Computed values

Cu2PbSeS2 (Cc), on the lattice of Cu2GeSeS2; r²SCAN; calculated band gap: 0.00 eV
NbTa2Fe3 (P4/mmm); PBEsol+DMFT; calculated band gap: 0.00 eV
AsS (Cmc21), 4.5 GPa; HSE06+D3(BJ); calculated band gap: 0.00 eV [experiment: AsS (α-realgar, P21/c) at ambient pressure: band gap 2.4 eV]
C10H7I2NO3S (P-1); DD-RSH-CAM; calculated band gap: 4.86 eV
CuMn2O4 (Fd-3m), parallel spins; WC; calculated band gap: 0.00 eV
Li4SnSiS6 (P1), uniaxially strained by +1.5% along [100]; HSE06; calculated band gap: 3.59 eV
Ba4Pt2AuZn (P-6m2), +2.4% biaxial strain parallel to (11-20), zero out-of-plane strain; HSE06; calculated band gap: 0.00 eV
C30H16N9 (P-1); BEEF-vdW (remark: doubtful: the gap is so narrow that the bands may be crossed or inverted); calculated band gap: 0.10 eV
CrS2 (C2/m), fixed TiS2 cell; rev-vdW-DF2; calculated band gap: 0.00 eV
Ta3Fe2Cu (P4/mmm); LDA; calculated band gap: 0.00 eV
beta-TeO2 (Pbca); mBJ; calculated band gap: 3.32 eV [experiment: optical gap 3.7 eV (optical absorption)]
ZnSnGePAs (P1), +2% biaxial strain parallel to (001), zero out-of-plane strain; PBEsol; calculated band gap: 0.00 eV
SnGe3S4 (Pmmm); mBEEF; calculated band gap: 0.00 eV [experiment: Ge0.75Sn0.25S (Pnma): band gap 1.4 eV (nanostructure, diffuse reflectance)]
Cd3ZnSe4 (P-43m), fixed Cd3ZnS4 cell; DD-r2SCANH; calculated band gap: 2.34 eV
Mg2Hg6S5Se3 (P3m1), biaxially strained by -1.2% in the (11-20) plane; PBEsol; calculated band gap: 0.00 eV
HfO (P-62m), uniaxially strained by -3% along [11-20]; HSE06; calculated band gap: 0.53 eV
LaAg2Pb2 (I4/mmm); PBEsol; calculated band gap: 0.00 eV
SnGe4Te5 (Cm), uniaxially strained by -2% along [100]; mBJ; calculated band gap: 0.37 eV
Co5Al6 (Immm), ε = +1.6% along [100], all other strain components zero; LDA; calculated band gap: 0.00 eV
PtIrNiSi3 (Pm); HSE06; calculated band gap: 0.00 eV
rock salt YSe, uniaxially strained by +0.8% along [001]; M06-SX; calculated band gap: 0.00 eV [experiment: unstrained YSe (Fm-3m): band gap 0 eV (a metal, no gap)]
TiCo2Ge (Pm-3m); r²SCAN; calculated band gap: 0.00 eV
FePt3Cu2 (P4/mmm); PBEsol; calculated band gap: 0.00 eV
NbPt2Al (Fm-3m); HSE06; calculated band gap: 0.00 eV
Ti2SSe3 (Pmm2); HSE06 (remark: doubtful); calculated band gap: 0.24 eV
C6H18SSi2 (C2/c), 8 GPa; DSH; calculated band gap: 7.48 eV
Al3Ga4P6As (R3m); HSE06; calculated band gap: 1.81 eV
HgFeRh4Al2 (P4/mmm); r²SCAN; calculated band gap: 0.00 eV
YAg2Al2 (I4/mmm); revTPSS; calculated band gap: 0.00 eV
Li5BiO5 (C2/m); HSE06; calculated band gap: 3.19 eV
Ga2TeS (P-3m1), +1.6% uniaxial strain along [1-100]; HSE06+D3; calculated band gap: 0.65 eV
La4RuAu3 (Pmm2); HSE06; calculated band gap: 0.00 eV